Computed values

PBEsol run on Al2B2N2SbAs (space group Cm) finished: DOS within ~0.2 eV of EF = 0.046 states/eV per atom, Voigt–Reuss–Hill shear modulus = 83.80 GPa, isotropic Young's modulus in the Voigt–Reuss–Hill (VRH) scheme = 207.7 GPa, Poisson's ratio (Voigt–Reuss–Hill average) = 0.239, polycrystalline longitudinal sound velocity = 7.230 km s⁻¹, isotropic aggregate VS = 4.234 km s⁻¹
r²SCAN run on PdPtAgGa (space group I4/mmm), -2% biaxial strain in the (001) plane finished: DOS within ~0.2 eV of EF = 0.234 states/eV per atom, strain energy = 6.524 meV per atom, mean in-plane stress σ∥ (positive = tensile) = -3.346 GPa
HSE06+D3(BJ) run on Lu₂PbF₂ (space group No. 166) finished: DOS within ~0.2 eV of EF = 0.441 states/eV per atom
r²SCAN run on CaAlF6 (space group Fm-3m), +1.5% uniaxial strain along [111] finished: DOS within ~0.2 eV of EF = 1.402 states/eV per atom, strain energy = 0.228 meV per atom, longitudinal stress in uniaxial tension (+) or compression (−) = 0.300 GPa
HSE06 run on ZnZrNi2 (space group P4/mmm), on the lattice of MgZrNi2 finished: DOS within ~0.2 eV of EF = 0.456 states/eV per atom, average band velocity magnitude at EF = 5.377 10⁵ m/s
PBEsol run on Mg₂TiZn₆ (space group No. 191) finished: DOS within ~0.2 eV of EF = 0.511 states/eV per atom, Voigt–Reuss–Hill shear modulus = 43.34 GPa, isotropic Young's modulus in the Voigt–Reuss–Hill (VRH) scheme = 110.7 GPa, second-order elastic constant C11 = 163.4 GPa, second-order elastic constant C12 = 57.98 GPa, second-order elastic constant C13 = 44.63 GPa
PBEsol run on SrZnPdGe₂ (space group No. 119), in the SrMgPdGe₂ lattice finished: DOS within ~0.2 eV of EF = 0.383 states/eV per atom, unscreened plasma energy averaged over polarisation directions = 4.663 eV, in-plane Drude plasma frequency = 4.611 eV, ωp ∥ c = 4.764 eV, orientationally averaged ρλ figure of merit = 16.32 10⁻¹⁶ Ω m², product of resistivity and electron mean free path in the ab plane = 16.91 10⁻¹⁶ Ω m²
HSE12+SOC run on Mg₂SbN (space group No. 166) finished: DOS within ~0.2 eV of EF = 0.089 states/eV per atom
AM05 run on Ga₃Al₂N₃P₂ (space group No. 160) finished: DOS within ~0.2 eV of EF = 0.070 states/eV per atom
LDA run on Fe₈Al (space group No. 139) finished: DOS within ~0.2 eV of EF = 1.214 states/eV per atom, DOS spin polarization near EF = 6.80 %, maximum atom-resolved spin moment = 2.127 Bohr magnetons
LDA run on Sc₂SbTe (space group No. 123) finished: DOS within ~0.2 eV of EF = 0.474 states/eV per atom, average band velocity magnitude at EF = 5.525 10⁵ m/s
r²SCAN run on Cd2PtAg (space group P4/mmm), on the lattice of Mg2PtAg finished: DOS within ~0.2 eV of EF = 0.289 states/eV per atom, average band velocity magnitude at EF = 10.74 10⁵ m/s, unscreened plasma energy averaged over polarisation directions = 7.777 eV, in-plane Drude plasma frequency = 8.314 eV, ωp ∥ c = 6.571 eV, orientationally averaged ρλ figure of merit = 9.682 10⁻¹⁶ Ω m²
r²SCAN run on Hf₂ZrRh (space group No. 123) finished: DOS within ~0.2 eV of EF = 0.908 states/eV per atom, Voigt–Reuss–Hill shear modulus = 53.30 GPa, isotropic Young's modulus in the Voigt–Reuss–Hill (VRH) scheme = 140.9 GPa, second-order elastic constant C11 = 204.1 GPa, second-order elastic constant C12 = 114.7 GPa, second-order elastic constant C13 = 95.66 GPa
HSE06 run on ordered ScP₀.₅As₀.₅ (space group No. 166) finished: DOS within ~0.2 eV of EF = 0.084 states/eV per atom
r²SCAN run on WCu₄Al (space group No. 65) finished: DOS within ~0.2 eV of EF = 0.494 states/eV per atom, unscreened plasma energy averaged over polarisation directions = 4.505 eV, orientationally averaged ρλ figure of merit = 11.34 10⁻¹⁶ Ω m²
r²SCAN run on CGe₂Si₂ (space group No. 160) finished: DOS within ~0.2 eV of EF = 0.113 states/eV per atom
WC run on TaCu₃ (space group No. 221), in the TaCo₃ lattice finished: DOS within ~0.2 eV of EF = 1.371 states/eV per atom, average band velocity magnitude at EF = 2.522 10⁵ m/s
r²SCAN run on MgNi2Ga (space group P4/mmm), on the lattice of MgPd2Ga finished: DOS within ~0.2 eV of EF = 0.478 states/eV per atom, average band velocity magnitude at EF = 5.230 10⁵ m/s, DOS spin polarization near EF = -10.37 %, maximum atom-resolved spin moment = 0.277 Bohr magnetons
HSE06 run on CaMgPtGe₂ (space group No. 119) finished: DOS within ~0.2 eV of EF = 0.241 states/eV per atom, Voigt–Reuss–Hill shear modulus = 47.87 GPa, isotropic Young's modulus in the Voigt–Reuss–Hill (VRH) scheme = 120.9 GPa, second-order elastic constant C11 = 136.1 GPa, second-order elastic constant C12 = 43.14 GPa, second-order elastic constant C13 = 59.86 GPa
HSE06 run on Ga₂NAs (space group No. 156) finished: DOS within ~0.2 eV of EF = 0.093 states/eV per atom
WC run on CdCuOS (space group P4/nmm) finished: DOS within ~0.2 eV of EF = 0.309 states/eV per atom
HSE06 run on Mg₃Sc₂Fe (space group No. 123) finished: DOS within ~0.2 eV of EF = 0.334 states/eV per atom, Voigt–Reuss–Hill shear modulus = 38.88 GPa, isotropic Young's modulus in the Voigt–Reuss–Hill (VRH) scheme = 94.83 GPa, second-order elastic constant C11 = 146.8 GPa, second-order elastic constant C12 = 10.79 GPa, second-order elastic constant C13 = 39.47 GPa
optB86b-vdW run on PtGeSi (space group No. 129) finished: DOS within ~0.2 eV of EF = 0.379 states/eV per atom
PBEsol run on Heusler NbCo2Al (space group Fm-3m), +1.6% biaxial strain in the (001) plane, other dimensions held finished: DOS within ~0.2 eV of EF = 0.330 states/eV per atom, average band velocity magnitude at EF = 3.192 10⁵ m/s, DOS spin polarization near EF = 65.21 %, maximum atom-resolved spin moment = 1.031 Bohr magnetons, strain energy = 9.243 meV per atom, mean in-plane stress σ∥ (positive = tensile) = 6.982 GPa; vs experiment: unstrained NbCo2Al (Fm-3m): ordered moment 0.67 μB (for Co)
LAK run on AgRuGa (space group No. 47) finished: DOS within ~0.2 eV of EF = 0.484 states/eV per atom
HSE06 run on ZrTiZnIn (space group No. 99) finished: DOS within ~0.2 eV of EF = 0.807 states/eV per atom, average band velocity magnitude at EF = 2.914 10⁵ m/s
r2SCAN+D4 run on La₂AgCuSi₂ (space group No. 187) finished: DOS within ~0.2 eV of EF = 0.356 states/eV per atom
PBEsol run on Ba₃InO (space group No. 221), ε_biax = +3% in the (001) plane finished: DOS within ~0.2 eV of EF = 0.892 states/eV per atom, unscreened plasma energy averaged over polarisation directions = 3.016 eV, in-plane Drude plasma frequency = 2.971 eV, ωp ∥ c = 3.102 eV, orientationally averaged ρλ figure of merit = 19.30 10⁻¹⁶ Ω m², product of resistivity and electron mean free path in the ab plane = 20.05 10⁻¹⁶ Ω m²
r²SCAN run on SrMgAu₂Sn (space group No. 119) finished: DOS within ~0.2 eV of EF = 0.503 states/eV per atom
rev-vdW-DF2 run on TaWMo₂C₄ (space group No. 25) finished: DOS within ~0.2 eV of EF = 0.395 states/eV per atom
SCAN run on LaOsSi₃ (space group No. 107), ε_biax = -2% in the (001) plane finished: DOS within ~0.2 eV of EF = 0.348 states/eV per atom, strain energy = 10.82 meV per atom, mean in-plane stress σ∥ (positive = tensile) = -4.943 GPa
HISS run on TaW (space group No. 25) (remark: doubtful: the average over energy may be far from the value at the Fermi level itself, and can even change the other way) finished: DOS within ~0.2 eV of EF = 0.682 states/eV per atom